Calculated properties

Formula	Space group	Functional	Remark	Heat of formation [eV per atom]	measured
C14 ZrMn2	P63/mmc	DFT-r2SCAN	doubtful: it includes the strain energy of another functional's geometry	0.03	formation enthalpy = -66.6 kJ/mol (high-temperature drop calorimetry)
Ta2Nb4CN2	C2	DFT-PBEsol	doubtful: it includes the strain energy of another functional's geometry	-1.02	-
Na4Ta3NbO12	Im-3m	DFT (LDA)	-	-2.91	-
FePtSi4	R-3m	DFT-PBEsol	-	-0.50	-
Pb4HfZrTi2O12	I4mm	DFT-PBE	doubtful: it includes the strain energy of another functional's geometry	-2.37	-
B2 PtAl	Pm-3m	SevenNet-l3i5 (machine-learned potential)	-	-0.95	PtAl (P213): formation enthalpy = -47.95 kcal/mol, or -1.04 eV/atom (298 K)
Ta4Nb2N3	C2/m	PET-OMAD-S (machine-learned potential)	-	-1.08	-
SnGeBi2Sb2S8	R3m	rVV10	-	-0.45	-
Hf2ZrS5Te	Cm	PBE+D3(BJ)	-	-1.54	-
ZrTaNb4N6	Cm	SCAN	doubtful: it includes the strain energy of another functional's geometry	-1.37	-
InPN2	P3m1	PBE+D3(BJ)	-	0.29	-
In2S3	P61	DFT-PBE	doubtful: it includes the strain energy of another functional's geometry	-0.52	In2S3 (I41/amd): formation enthalpy = -355.8 kJ/mol (298 K)
Rh3Te4	C2/m	DFT (LDA)	doubtful: it includes the strain energy of another functional's geometry	-0.33	-
SiGe	R-3m	DFT (LDA)	doubtful: it includes the strain energy of another functional's geometry	0.02	-
Al5GaNP2As3	Cm	PET-MAD-S 1.6 (machine-learned potential)	-	-0.57	-
InGaSb2	Cm	r²SCAN+D3(BJ)-ATM	doubtful: it includes the strain energy of another functional's geometry	0.01	-